Calculated properties

DFT (PBE) predicts that Co$_3$NiSi$_8$ (C2/m, no. 12) (+1% [100] uniaxial strain) has a density of electronic states g(E) within roughly 0.4 eV on either side of the Fermi level of 0.279 states/eV per atom, an E(ε) − E(0) of 0.890 meV/atom and a tension-positive uniaxial stress of 2.362 GPa. PET-OMAD-S (machine-learned potential) gives BrMgN$_3$Zr$_2$ (P4/mmm, no. 123) a formation energy of -1.48 eV/atom. DFT (PBE) gives CaWO$_4$ (calcium tungstate) (I4$_1$/a, no. 88) (remark: doubtful) a hole effective mass (harmonic mean over directions) of 2.253 m_0. GFN1-xTB (tight binding) predicts that N$_{11}$Si$_6$Y$_3$ (P4bm, no. 100) (under 1.5 GPa) (remark: doubtful) has a hole effective mass (harmonic mean over directions) of 3.584 m_0. HSE06@PBE gives GeO$_4$Si (I$\bar{4}$, no. 82) (under biaxial strain of +1.5% in the (110) plane, other dimensions fixed) a theoretical E$_g$^dir of 6.310 eV. DFT (PBEsol) predicts that IrMoNi$_5$W (Amm2, no. 38) has a V/N of 12.1 Å³/atom. DFT (r2SCAN) predicts that K$_2$NbO$_6$Ta (P4/mmm, no. 123) (remark: doubtful) has a ⟨d$_{NN}$⟩ of 2.162 Å, a unit cell dimension c of 7.993 Å and a shortest Nb nearest-neighbor distance of 1.997 Å. AM05 gives Cr$_2$HfMo$_4$Nb (P4/mmm, no. 123) (remark: doubtful: the average over energy may be far from the value at the Fermi level itself, and can even change the other way) a density of electronic states g(E) within roughly 0.2 eV on either side of the Fermi level of 0.693 states/eV per atom. DFT (PBE) predicts that Cd2ZnTe3 (I-4m2) has a Hill shear modulus of 16.01 GPa, a polycrystalline Young's modulus (Hill) of 42.16 GPa, a c$_{11}$ of 63.37 GPa, a c$_{12}$ of 19.47 GPa and a c$_{13}$ of 31.57 GPa. DFT (PBEsol) gives SrMn2BiO6 (I4mm) (spins ferromagnetic) a formation energy of -1.97 eV/atom. DFT (PBE) predicts that HgSSe$_2$Zn$_2$ (Imm2, no. 44) has a V/N of 24.6 Å³/atom. PET-OMat-S+D3(BJ) (machine-learned potential) gives beta-gallium(II) sulfide (+0.8% (0001) biaxial strain) an E(ε) − E(0) of 1.200 meV/atom and an average in-plane stress (tensile positive) of 1.124 GPa. When Au (Fm-3m) is measured, the shear modulus is 27 GPa (polycrystal, pure, annealed), the Young's modulus is 82.7 GPa (fcc), the C11 is 190 GPa and the C12 is 163 GPa (fcc, 298 K). PBE+rVV10L predicts that Au (Fm-3m) has a density of electronic states g(E) within roughly 0.2 eV on either side of the Fermi level of 0.290 states/eV per atom, an average band velocity magnitude at E$_F$ of 13.25 10⁵ m/s, a Hill shear modulus of 21.16 GPa, a polycrystalline Young's modulus (Hill) of 60.67 GPa, a c$_{11}$ of 168.4 GPa and a c$_{12}$ of 144.7 GPa. DFT (PBE) gives MnPt$_3$ (P4/mmm, no. 123) (remark: not the ground state; doubtful: it includes the strain energy of another functional's geometry) a formation energy of -0.36 eV/atom. DFT (PBEsol) predicts that CSiSn$_2$ (P2$_1$/m, no. 11) (remark: without LO-TO splitting) has a maximum zone-center phonon frequency (no LO-TO splitting) of 707 1/cm. DFT (PBEsol) predicts that Fe$_3$S$_4$ (iron(II,III) sulfide) (F$\bar{4}$3m, no. 216) has a formation energy of -0.52 eV/atom. DFT (PBE) gives Hf$_3$NbO$_8$ (Amm2, no. 38) (+2.25% (001) biaxial strain) (remark: doubtful) a density of electronic states g(E) within roughly 0.4 eV on either side of the Fermi level of 0.298 states/eV per atom. DFT (r2SCAN) gives GeO$_8$Sn$_3$ (C2/m, no. 12) a B$_0$ of 215 GPa. DFT (PBE) predicts that alpha-silver antimony sulfide (C2/c, no. 15) (+1.5% [001] uniaxial strain) has a CBM effective mass of 0.63 m_0. DFT (LDA) predicts that antiperovskite Ca3SnO (Pm-3m) has a formation energy of -1.96 eV/atom. As measured, unstrained ZnGeN2 (Pna21) has a band gap of 3.2 eV. DFT (PBE) gives orthorhombic zinc germanium nitride (Pna2$_1$, no. 33) (-1.2% (001) biaxial strain) a theoretical E$_g$^dir of 1.720 eV. hybrid DFT (HSE06) predicts that Gd$_2$O$_2$Se (gadolinium oxyselenide) (P$\bar{3}$m1, no. 164) (-3.6% [0001] uniaxial strain) has a magnetic moment of 2.80 μB/atom. DFT (LDA) gives AlAsGaN (P3m1, no. 156) a density of electronic states g(E) within roughly 0.2 eV on either side of the Fermi level of 0.143 states/eV per atom. PET-OMat-S (machine-learned potential) gives SrHfZn6Ge3 (P-6) (+0.8% biaxial strain in the (0001) plane) a V/N of 18.6 Å³/atom. r2SCAN+rVV10 predicts that Ga$_3$InSSe$_3$ (P3m1, no. 156) (under 4 GPa) has a V/N of 22.6 Å³/atom. PBE+D4 gives Al$_3$AsP$_2$ (P3m1, no. 156) a CBM effective mass of 0.35 m_0. DFT (PBEsol) predicts that O$_6$PbSc$_2$Zr (P4/mmm, no. 123) has a V/N of 12.4 Å³/atom. PET-OMAD-S+D3(BJ) (machine-learned potential) predicts that CsI$_6$RbSn (F$\bar{4}$3m, no. 216) (uniaxial ε_[111] = +2.25%, ε$_⊥$ = 0) has an E(ε) − E(0) of 1.910 meV/atom and a tension-positive uniaxial stress of 0.692 GPa. DFT (LDA) gives α-zirconium monosilicide (in the unit cell of ZrGe) a density of electronic states g(E) within roughly 0.2 eV on either side of the Fermi level of 0.262 states/eV per atom. PET-OMat-S (machine-learned potential) predicts that AuFeO$_7$V$_2$ (C2, no. 5) has a Hill shear modulus of 38.10 GPa and a polycrystalline Young's modulus (Hill) of 97.76 GPa. PET-OMat-S (machine-learned potential) predicts that Al$_3$Ni$_2$Y (P6/mmm, no. 191) (under biaxial strain of -4.5% in the (11$\bar{2}$0) plane, other dimensions fixed) has an E(ε) − E(0) of 61.88 meV/atom and an average in-plane stress (tensile positive) of -15.42 GPa. When ZrN (Fm-3m) is measured, the volume is 11.99 Å³/atom (diffraction). DFT (PBE) predicts that rock-salt ZrN (Fm-3m) has a V/N of 12.1 Å³/atom.